First-principles data

CaZnIn (P63/mmc) / r2SCAN / shear modulus 36.2 GPa / modulus of elasticity 86 GPa
anti-Th3P4-type Gd4Bi3 / r2SCAN+rVV10 / largest atom-resolved magnetic moment 7.41 μB / saturation magnetization 1.72 T / Fermi-level spin polarization magnitude 100 % / energetic preference for ferromagnetism over the lowest-lying alternative ordering 97 meV per magnetic atom
Ca5Mn2AgBi5 (C2) / r2SCAN+rVV10 / theoretical density 6.32 g/cm^3 / E_coh 3.31 eV atom⁻¹
Co(SO4)F (C2/c) / r2SCAN+U / average volume per atom 12 A^3/atom
Ni2Al2Si (P-3m1) / the RPA on formation and cohesion (on PBEsol's orbitals) / RPA-calculated E_form -0.52 eV atom⁻¹
Li3NiO3 (P312) / r2SCAN / largest atom-resolved magnetic moment 1.55 μB / saturation magnetization 0.00 T / energetic preference for ferromagnetism over the lowest-lying alternative ordering -4 meV per magnetic atom
La2Mg3Os (P4/mmm) / r2SCAN / theoretical density 5.76 g/cm^3 / E_compound − E_competing phases 94 meV atom⁻¹ / E_coh 3.58 eV atom⁻¹ / electronic density of states at the Fermi level N(EF) 0.52 per eV per atom
Cs3AuO (cesium auride oxide) (P63/mmc) / HSE06 / theoretical bandgap energy 2.4 eV
CsLi2NbS4 (I-42m) / r2SCAN / theoretical density 2.89 g/cm^3 / E_compound − E_competing phases 70 meV atom⁻¹ / E_coh 4.11 eV atom⁻¹
Ta4WReB4 (P4/m) / PBE / formation energy per atom -0.7 eV atom⁻¹
LaCeTeF4 (R3m) / r2SCAN+U / theoretical density 6.40 g/cm^3 / E_compound − E_competing phases -6 meV atom⁻¹
UO (R-3m) / r2SCAN / average volume per atom 14 A^3/atom [experiment: UO (Fm-3m): volume 14.89 Å³/atom (diffraction)]